{"compound": "Rb₄HCl₂Br", "space_group": "P2/m, No. 10", "system": "-0.5% axial strain in the [100] direction", "method": "PBEsol", "lowest q = 0 optical phonon frequency ν_opt (minus sign if imaginary) [cm^-1]": 35.89}
{"compound": "Cu2CdGeSSe3", "space_group": "Cm", "system": "at 2 GPa", "method": "OFR2", "computed min. direct gap [eV]": 0.173}
{"compound": "Ti2TaZn", "space_group": "P4/mmm", "method": "r²SCAN", "average volume per atom [Å³ per atom]": 16.5}
{"compound": "Ga₄Al₃PAs₆", "space_group": "R3m, No. 160", "system": "uniaxial ε_[0001] = +3%, ε⊥ = 0", "method": "SevenNet-0 (machine-learned potential)", "E(ε) − E(0) [meV per atom]": 7.119, "uniaxial stress (tension positive) [GPa]": 3.218}
{"compound": "YTeF", "space_group": "Pnma", "system": "on the lattice of YSeF", "method": "PBEsol", "frequency of the highest optical mode at Γ in the computed cell [cm^-1]": 475.7}
{"compound": "NaKTl2Br4", "space_group": "Cmmm", "method": "r²SCAN", "remark": "doubtful", "conduction-band effective mass [m₀]": 0.34}
{"compound": "Sr2CoIrIn4", "space_group": "Amm2", "method": "HSE06", "electronic DOS in a window of about ±0.2 eV centered on the Fermi energy [states/eV per atom]": 0.517}
{"compound": "pyrite-type SiN₂", "system": "+2% axial strain in the [111] direction", "method": "LDA", "lowest q = 0 optical phonon frequency ν_opt (minus sign if imaginary) [cm^-1]": 403.4, "⟨ε∞⟩": 5.518, "orientationally averaged refractive index in the long-wavelength limit": 2.349, "linear birefringence (e-ray index minus o-ray index)": 0.029}
{"compound": "WMo₂", "space_group": "P-1, No. 2", "system": "+1.5% equibiaxial strain in (010)", "method": "HISS", "computed energy band gap [eV]": 0.00}
{"compound": "Zr₄N₂TeSe", "space_group": "P-6m2, No. 187", "method": "HSE06", "computed energy band gap [eV]": 0.00}
{"compound": "ZnBr3", "space_group": "C2", "method": "PET-OMAD-S (machine-learned potential)", "average volume per atom [Å³ per atom]": 32.9}
{"compound": "Sr₂Ca", "space_group": "I4/mmm, No. 139", "method": "LDA", "computed energy band gap [eV]": 0.00}
{"compound": "Pt₂SnSiS₂", "space_group": "P2₁, No. 4", "method": "PBEsol", "conduction-band effective mass [m₀]": 0.25}
{"compound": "Heusler ScPd2Sn", "space_group": "Fm-3m", "method": "AM05", "average volume per atom [Å³ per atom]": 17.1, "measured": "volume = 17.19 Å³/atom (diffraction)"}
{"compound": "K₄AuI₂Cl", "space_group": "P2/m, No. 10", "method": "mTASK", "remark": "doubtful", "reciprocal of the direction-averaged inverse hole effective mass [m₀]": 2.095}
{"compound": "TiPt₂S₃Se₃", "space_group": "P3m1, No. 156", "system": "-4.5% (0001) biaxial strain, out-of-plane dimension fixed", "method": "TM", "electronic DOS in a window of about ±0.2 eV centered on the Fermi energy [states/eV per atom]": 0.135}
{"compound": "Sr₄ZnIn", "space_group": "P4/mmm, No. 123", "system": "-1.2% axial strain in the [001] direction", "method": "SevenNet-0 (machine-learned potential)", "E(ε) − E(0) [meV per atom]": 0.396, "uniaxial stress (tension positive) [GPa]": -0.268}
{"compound": "CaMg₃O₂S₂", "space_group": "C2, No. 5", "method": "DSH", "computed min. direct gap [eV]": 5.114}
{"compound": "InHS", "space_group": "P-1", "method": "rVV10", "lattice parameter along the a axis [angstrom]": 3.938, "cell parameter along the b axis [angstrom]": 3.941, "cell length c [angstrom]": 10.07, "volumetric mass density [g/cm^3]": 3.628, "mean NN distance [angstrom]": 1.961, "average distance from In to its 4 nearest neighbors [angstrom]": 2.633}
{"compound": "Mg₇Zn", "space_group": "Fm-3m, No. 225", "method": "PET-MAD-S 1.6 (machine-learned potential)", "longitudinal sound velocity vl (polycrystalline) [km s⁻¹]": 5.221, "polycrystalline transverse sound velocity [km s⁻¹]": 2.698, "elastic-constant Debye temperature TD [K]": 323.3}
{"compound": "β-mercury sulfide", "system": "uniaxial ε_[001] = +1%, ε⊥ = 0", "method": "HSE06", "computed energy band gap [eV]": 0.38, "measured": "HgS (F-43m): optical gap = 0.54 eV (film, absorption edge from transmission and reflection)"}
{"compound": "InGa₄P₅", "space_group": "R3m, No. 160", "method": "SOGGA", "average volume per atom [Å³ per atom]": 20.9}
{"compound": "BaFeSO", "space_group": "P2₁/m, No. 11", "method": "PBEsol", "remark": "doubtful: it relaxed to a cell whose proportions differ from the given one's by over 8%", "average volume per atom [Å³ per atom]": 18.3}
{"compound": "MgCd₂WO₆", "space_group": "R3, No. 146", "method": "G0W0+BSE", "lowest direct exciton binding energy [eV]": 0.427, "E_opt (first bright exciton) [eV]": 4.059, "RI at 589 nm (incl. excitons)": 2.338}